Calculated properties

HSE06 gives the (010) surface of Bi2Sb2S3Te3 (space group Cm) (8.3 Å film) a theoretical Eg of 1.60 eV.

PBE gives the (010) face of PdNi3GeSi (space group P2_1/m) (3.8 Å thick film) a theoretical Eg of 0.00 eV.

revPBE predicts that the (110) surface of B2 RuAl (space group Pm-3m) (12.6 Å film) has a theoretical Eg of 0.00 eV. In the lab, bulk RuAl (Pm-3m) shows a band gap of 0 eV (metallic, no gap).

HSE03 gives a sheet of Sb4Se3Te3 (space group P2/m) (1 layer) a theoretical Eg of 0.49 eV. In experiments on bulk Sb2Se1.5Te1.5 (alloy), the optical gap is 0.09 eV (optical properties).

HSEsol gives the (100) face of ferroelectric orthorhombic HfO2 (10.4 Å thick film) (remark: doubtful: the cells may differ in a second way, such as a distortion that only some of them made, so their differences needn't come from the stated change) a theoretical Eg of 5.67 eV. Measurements on bulk HfO2 (phase not stated) find a band gap of 5.65 eV (indirect).

PBEsol gives the (0001) face of hexagonal GeO2 (5.7 Å thick film) a theoretical Eg of 2.09 eV. In the lab, bulk GeO2 (hexagonal, quartz type, P3121) shows a band gap of 6.6 eV.

PBE+D3(BJ) predicts that GaS (space group R-3m) has a theoretical Eg of 1.52 eV. In experiments on GaS (3-layer polytype, R-3m), the band gap is 2.55 eV (film, room-temperature photoluminescence).

LDA predicts that the (010) face of Pb4SnSe5 (space group R-3m) (4.3 Å thick film) has a theoretical Eg of 1.21 eV.

PBE0+D3(BJ) predicts that Ba2ZrSnO6 (space group P4/mmm) has a theoretical Eg of 4.79 eV. When BaZr0.5Sn0.5O3 (alloy, Pm-3m) is measured, the band gap is 4.2 eV (UV-vis diffuse reflectance at room temperature).

PBE+D3(BJ) gives the (11-20) face of InGaAlSb3 (space group P3m1) (6.6 Å thick film) (remark: doubtful: the gap is so narrow that the bands may be crossed or inverted) a theoretical Eg of 0.12 eV.

HSE06 predicts that a nanosheet of Ga3Te2Se has a theoretical Eg of 2.33 eV.

PBE gives a nanosheet of InSe (space group R3m) (thickness of 3 layers) a theoretical Eg of 0.83 eV. Experimentally, InSe (R3m) has a band gap of 1.62 eV (nanostructure, 4 layers, 300 K, Photoluminescence).